Calculated properties

At the PBEsol level, IrOsO4 (iridium osmium oxide) in I41md shows an atomic volume of 10.5 A^3/atom. When ZrI2 (phase not stated) is measured, the formation enthalpy is -62 kcal/mol (298 K). According to r2SCAN+D3, ZrI2 in C2/m has a formation energy per atom of -0.95 eV atom⁻¹. Experimentally, PtHg4 (Im-3m) has a formation enthalpy of -82 kJ/mol (quoted). At the PBE level, PtHg4 in Im-3m shows a formation energy per atom of -0.13 eV atom⁻¹. At the r2SCAN+rVV10 level, LiBaVO4 in P63 shows an atomic volume of 15.1 A^3/atom. According to PBE, BaCa3Se4 in P-3m1 has an atomic volume of 28.7 A^3/atom. According to the learned potential PET-OMATPES, at its own relaxed structure and not DFT's, Li2NiP (lithium nickel phosphide) in P4/nmm has a MLIP-relaxed volume of 11.15 A^3/atom, a ML-potential energy of formation for structures optimised with the same potential of -0.556 eV atom⁻¹ and a machine-learned force field energy above the hull of competing phases at MLFF-optimised geometries of 145 meV per atom. At the r2SCAN level, LiBeH3 (lithium beryllium hydride) in P-1 shows a calculated E_gap of 4.44 eV. According to r2SCAN+rVV10, NdThGeP in I41md (remark: 4f levels left out) has a calculated E_gap of 0.00 eV. According to r2SCAN, Mg5Ni2Fe5O7 (magnesium nickel iron oxide) in P4/mmm has a theoretical density of 5.53 g cm⁻³, an E_compound − E_competing phases of 79 meV per atom, an E_coh of 5.03 eV atom⁻¹ and a density of states at the Fermi level of 0.27 per eV per atom. According to r2SCAN+D4, Sc2CBr2 in P-3m1 has a formation energy per atom of -1.53 eV atom⁻¹. According to r2SCAN, TiVSn intermetallic in Pnma has an atomic volume of 17.5 A^3/atom. At the r2SCAN level, perovskite calcium ferrate(IV) in Pnma shows a formation energy per atom of -2.28 eV atom⁻¹. According to r2SCAN, zinc antimonate in P42/mnm has a formation energy per atom of -1.60 eV atom⁻¹. At the PBE level, PrPtIn intermetallic in Pnma (remark: 4f moments left out) shows a net spin moment of 0.00 μB per atom. At the r2SCAN level, Ba2Mn3CoAs4 (barium manganese cobalt arsenide) in C2/m shows an atomic volume of 22.7 A^3/atom. According to r2SCAN, TaW intermetallic in Fd-3m has a bulk modulus of 259 GPa.